First-principles data

Crystal	Symmetry	System	experiment	Method	Remark	Result
hexagonal NiS	-	-2.4% uniaxial deformation along [1-100], cell otherwise fixed	-	MACE-MPA-0 (machine-learned potential)	-	strain-induced change in total energy 4.330 meV per atom; stress along the uniaxial loading direction (positive for tension) -4.419 GPa
wurtzite ZnO	P63mc	at 12 GPa	ZnO (P63mc) at ambient pressure: C33 = 210.9 GPa (single crystal, 300 K), Poisson's ratio = 0.34, longitudinal speed of sound = 6.4 km/s (300 K); ZnO (wurtzite, P63mc) at ambient pressure: transverse speed of sound = 2.833 km/s (single crystal, 293 K, Hill average from single-crystal constants, ultrasonic pulse), Debye temperature = 416 K (calorimetric, low-temperature limit); ZnO (zincite, P63mc) at ambient pressure: C44 = 44.1 GPa (single crystal, 298 K)	DFT-PBEsol	-	elastic modulus C33 252.2 GPa; elastic modulus C44 25.92 GPa; polycrystalline Poisson's ratio ν (Hill average) 0.432; longitudinal wave velocity of the polycrystalline aggregate 6.205 km/s; polycrystalline transverse sound velocity 2.153 km/s; θD from the mean sound velocity 327.7 K
rutile WO2	P42/mnm	-	-	DFT-PBE	-	calculated E_gap 0.00 eV
Al3InP4	P-43m	-	-	PET-OMat-S (machine-learned potential)	-	lattice thermal conductivity at 300 K, averaged over x, y and z 29.95 W/mK; mean κ_lat of the monoisotopic crystal at T = 300 K 30.03 W/mK
fcc Re	-	-	Re (P63/mmc): volume = 14.71 Å³/atom (diffraction)	DFT (LDA)	-	atomic volume 14.4 A^3/atom
trigonal TaNbN	#156	-	-	DFT-PBEsol	-	θD from the mean sound velocity 464.4 K
CaCuO2	P4/mmm	-	-	DFT-r2SCAN	-	electronic density of states near the Fermi level (within about 0.2 eV) 0.171 states/eV per atom; average Fermi velocity 6.848 10⁵ m/s
rhombohedral InAlSb2	#160	-	-	PET-OMAD-S (machine-learned potential)	-	E_f -0.08 eV per atom
cubic Pt	#225	-	volume = 15.08 Å³/atom (diffraction)	DFT (LDA)	-	atomic volume 14.7 A^3/atom
ZrSi2-type HfSi2	-	-	volume = 16.23 Å³/atom (diffraction)	DFT (LDA)	-	atomic volume 15.6 A^3/atom
hexagonal MgTi3B8	#191	-	-	DFT-r2SCAN	doubtful: it includes the strain energy of another functional's geometry	E_f -0.84 eV per atom
CsCl-type RuGa	-	under 1.5 GPa pressure	-	DFT-PBEsol	-	electronic density of states near the Fermi level (within about 0.2 eV) 0.879 states/eV per atom; average Fermi velocity 4.859 10⁵ m/s; free-carrier plasma energy averaged over all directions 7.571 eV; directionally averaged resistivity–mean free path product 5.685 10⁻¹⁶ Ω m²
Mo	Im-3m	at 10 GPa	Mo (Im-3m) at ambient pressure: volume = 15.58 Å³/atom (diffraction)	spline MEAM (force field)	-	atomic volume 15.3 A^3/atom
cubic BAs	-	+1.6% (111) biaxial strain	-	DFT-PBE	-	reciprocal of the direction-averaged inverse hole effective mass 0.232 m_e
antiperovskite Ti3InC	#221	-	-	DFT (LDA)	-	atomic volume 14.4 A^3/atom
cristobalite-type BPO4	-	+0.5% (110) biaxial strain	-	DFT-PBEsol	-	calculated min. direct gap 7.485 eV
zinc-blende CdTe	#216	uniaxial strain ∥ [110]: +2.4%	-	r2SCAN+D3(BJ)	-	strain-induced change in total energy 2.341 meV per atom; stress along the uniaxial loading direction (positive for tension) 0.911 GPa
rock-salt AgBr	#225	under 8 GPa pressure	AgBr (rock salt, Fm-3m) at ambient pressure: bulk modulus = 40.6 GPa (single crystal, from stiffness constants)	DFT-PBEsol	-	bulk modulus K 93 GPa
ZrCO4	I41/amd	-	-	DFT-r2SCAN	doubtful: it includes the strain energy of another functional's geometry	E_f -2.50 eV per atom
breithauptite (NiSb)	P63/mmc	-	volume = 17.22 Å³/atom (diffraction)	DFT-PBEsol	-	atomic volume 16.8 A^3/atom
pyrite-type RuS2	Pa-3	-	volume = 14.72 Å³/atom (diffraction)	DFT-PBE	-	atomic volume 15.0 A^3/atom
D022 VAl3	#139	+3% (001) biaxial strain	-	DFT-r2SCAN	-	calculated E_gap 0.00 eV
rhombohedral LiYS2	#166	-	-	DFT-PBEsol	-	VRH shear modulus G 32.84 GPa; VRH-averaged elastic modulus E 81.54 GPa; elastic modulus C11 120.1 GPa; elastic modulus C12 33.02 GPa; elastic modulus C13 25.38 GPa
B1 ZrN	-	under 16 GPa pressure	ZrN (Fm-3m): plasma energy = 7.35 eV (film, 295 K, Drude-Lorentz fit to published optical spectra)	optB88-vdW	-	electronic density of states near the Fermi level (within about 0.2 eV) 0.320 states/eV per atom; average Fermi velocity 10.48 10⁵ m/s; free-carrier plasma energy averaged over all directions 9.033 eV; directionally averaged resistivity–mean free path product 6.477 10⁻¹⁶ Ω m²